[AM05] zinc blende AlAs (space group #216), under uniaxial strain of -1.2% in the [110] direction (remark: doubtful): mean electron mass = 0.32 electron masses [experiment: unstrained AlAs (F-43m): electron mass 0.71 m_e (low temperature)]
[DFT (PBEsol)] Rb2CsI3 (space group #164): volume = 43 Å³ per atom
[DFT (PBEsol)] AuCu3-type In3Sc (space group #221): lattice constant a = 4.453 Å, density = 7.323 g/cm³, mean distance to the nearest neighbour = 3.149 Å, mean distance from In to its 12 nearest neighbours = 3.149 Å [experiment: a = 4.46 Å (diffraction)]
[DFT-LDA] HgCdSe2 (space group #160): volume = 28 Å³ per atom
[DFT (PBEsol)] BN (space group F-43m), +2.4% uniaxial strain along [001]: bulk modulus = 364 GPa [experiment: unstrained BN (cubic, F-43m): bulk modulus 369 GPa]
[optB88-vdW] tetragonal PtS, under uniaxial strain of +0.5% in the [001] direction: computed band gap = 0.2 eV [experiment: unstrained PtS (tetragonal, B17, P42/mmc): optical gap 0.8 eV (polycrystal)]
[DFT (r2SCAN)] NbTaHf2C4 (space group #123): volume = 12 Å³ per atom
[rSCAN] cristobalite-like GeSe2 (space group #122): volume = 28 Å³ per atom
[DFT (PBEsol)] face-centered cubic Ag: Drude plasma energy (mean over directions) = 9.206 eV, resistivity times mean free path, ρλ (mean over directions) = 8.339 10⁻¹⁶ Ω m², Poisson's ratio (Hill average) = 0.365, longitudinal speed of sound in a polycrystal = 3.944 km/s, transverse speed of sound in a polycrystal = 1.821 km/s, elastic Debye temperature = 239.2 K [experiment: plasma energy 9.2 eV (optical constants), Poisson's ratio 0.38 (298 K), longitudinal speed of sound 3.65 km/s (isotropic), transverse speed of sound 1.66 km/s, Debye temperature 225 K (compiled low-temperature limit)]
[DFT-LDA] SrBaO2 (space group #123) (remark: doubtful: the cell and its end members may not have kept one structure): energy of mixing from SrO and BaO in the Fm-3m structure = 59.32 meV/atom
[PET-OMAD-S (machine-learned potential)] HgBeS2 (space group #115): shear modulus (Hill average) = 31.50 GPa, Young's modulus (Hill average) = 82.83 GPa, highest zone-centre vibration of the computed cell = 530.8 cm⁻¹, Poisson's ratio (Hill average) = 0.315, longitudinal speed of sound in a polycrystal = 4.412 km/s, transverse speed of sound in a polycrystal = 2.295 km/s
[DFT (PBEsol)] B2 MgPd: volume = 16 Å³ per atom [experiment: volume 15.19 Å³/atom (diffraction)]
[DFT (PBEsol)] gray tin (Sn), under 2 GPa: Poisson's ratio (Hill average) = 0.312, longitudinal speed of sound in a polycrystal = 3.697 km/s, transverse speed of sound in a polycrystal = 1.931 km/s, elastic Debye temperature = 199.5 K [experiment: Sn (I41/amd) at ambient pressure: Poisson's ratio 0.34 (polycrystal, rolled), transverse speed of sound 1.67 km/s (293 K, isotropic solid); Sn (gray, Fd-3m) at ambient pressure: Debye temperature 210 K (calorimetric, low-temperature limit); Sn (phase not stated) at ambient pressure: longitudinal speed of sound 3.32 km/s (bulk (plate) velocity)]
[HSE06@PBE] Na4BrF3 (space group #221): computed band gap = 6.9 eV
[DFT (PBEsol)] Cs2ClF (space group #123) (remark: doubtful: the cell and its end members may not have kept one structure): energy of mixing from CsF and CsCl in the Fm-3m structure = 90.15 meV/atom
[DFT (PBEsol)] zinc blende BeTe, under 6 GPa (remark: without LO-TO splitting): top optical phonon = 533 cm⁻¹ [experiment: BeTe (F-43m): highest zone-centre phonon 461 cm⁻¹ (film, Raman scattering)]
[DFT (PBEsol)] sphalerite ZnTe, under uniaxial strain of +1% in the [111] direction: hole mass (harmonic mean over directions) = 0.184 m_e, shear modulus (Hill average) = 24.10 GPa, Young's modulus (Hill average) = 62.43 GPa, energy relative to the unstrained cell = 0.401 meV/atom, Poisson's ratio (Hill average) = 0.295 [experiment: unstrained ZnTe (F-43m): shear modulus 23.5 GPa, Young's modulus 61.1 GPa, Poisson's ratio 0.31; unstrained ZnTe (zincblende, F-43m): hole mass 0.65 m_e (300 K)]
[SevenNet-l3i5+D3(BJ) (machine-learned potential)] ZnSiN2 (space group #160), -4.5% (0001) biaxial strain, out-of-plane dimension fixed: energy relative to the unstrained cell = 66.08 meV/atom, mean in-plane stress, positive in tension = -24.20 GPa
[DFT (PBEsol)] Mg2CaSb2 (space group #164): computed band gap = 0.7 eV
[DFT-LDA] Heusler AlPd2Hf (space group #225): bulk modulus = 186 GPa
[DFT (PBEsol)] Al2GaPSb2 (space group #8), fixed GaAl2AsSb2 cell: mean distance to the nearest neighbour = 2.500 Å, mean distance from the P site to its 4 nearest neighbours = 2.437 Å
[PET-OMAD-S (machine-learned potential)] ZnAlInSe4 (space group I-4): bulk modulus = 36 GPa
[DFT (PBEsol)] NaGaTe2 (space group I-42d): computed smallest direct gap = 1.421 eV
[DFT (PBEsol)] TiSiC2 (space group #160): bulk modulus = 190 GPa
[DFT (PBEsol)] KMgCl3 (space group Pm-3m): bulk modulus = 35 GPa
[DFT (PBEsol)] Li2O (space group #225), under 4 GPa: computed smallest direct gap = 5.662 eV
[DFT (PBE)] WAlCAs (space group #156): volume = 16 Å³ per atom
[DFT (r2SCAN)] calcite-type ScBO3, under 3 GPa: volume = 10 Å³ per atom [experiment: ScBO3 (R-3c) at ambient pressure: volume 9.93 Å³/atom (diffraction)]
[PW91] TiWC (space group #160): density of states within about 0.2 eV of the Fermi level = 0.691 states/eV per atom, mean Fermi velocity = 2.673 10⁵ m/s
[DFT (PBEsol)] TaRuRhCu (space group P4mm): density of states within about 0.2 eV of the Fermi level = 0.436 states/eV per atom, mean Fermi velocity = 3.837 10⁵ m/s, shear modulus (Hill average) = 98.89 GPa, Young's modulus (Hill average) = 262.6 GPa, elastic constant C11 = 341.3 GPa, elastic constant C12 = 245.5 GPa
[non-SCC DFTB (tight binding)] β-cristobalite SiO2 (space group #122), under 4 GPa: volume = 12 Å³ per atom [experiment: SiO2 (P3221) at ambient pressure: volume 12.56 Å³/atom (298 K, diffraction)]
[DFT (PBE)] rock salt RbBr: volume = 43 Å³ per atom [experiment: volume 40.65 Å³/atom (diffraction)]